Computed values

HSE06 gives Ge2Si2Sn (Cm, monoclinic) (1.5 GPa) (remark: doubtful: the k-points may have missed a band edge, or a crossing of bands) a calculated smallest direct gap of 1.057 eV.
In the lab, B2Co3Sc (P6/mmm) shows a volume of 10.27 Å³/atom (diffraction). r2SCAN gives B2Co3Sc (P6/mmm, hexagonal) a volume of 10.0 Å³/atom.
r²SCAN+D3(BJ) predicts that Sn3S5Se (P31m) (-1.5% biaxial strain in the (0001) plane) has a volume of 23.2 Å³/atom.
HSE06 gives MgNOSc (P4/mmm, tetragonal) a calculated smallest direct gap of 2.023 eV.
rev-vdW-DF2 gives Sc4SiGeS2 (I-4m2) a volume of 19.0 Å³/atom.
MS-PBEl predicts that AgAlMnTe3 (P1, triclinic) (remark: doubtful: it includes the strain energy of another functional's geometry) has a formation energy of -0.37 eV/atom.
HSE06 gives AcHgO6I (P312) (+3% biaxial strain in the (0001) plane) a calculated band gap of 2.82 eV.
HSE06 predicts that HfZr5N6 (P-6m2) has a volume of 11.8 Å³/atom.
TASK predicts that Al3As2Sb (I-4m2, tetragonal) (remark: doubtful) has an electron effective mass of 0.34 m_e.
PBE0 gives Al3InSb4 (Pmm2, orthorhombic) (-0.8% [100] uniaxial strain) a calculated smallest direct gap of 2.303 eV.
r²SCAN+D3(BJ)-ATM predicts that I4KRb3 (Cmmm, orthorhombic) (-1% biaxial strain parallel to (001)) has a calculated smallest direct gap of 4.535 eV.
r²SCAN+D3(BJ)-ATM+SOC gives GaAl4PAs4 (Imm2) (at 6 GPa) a volume of 20.7 Å³/atom.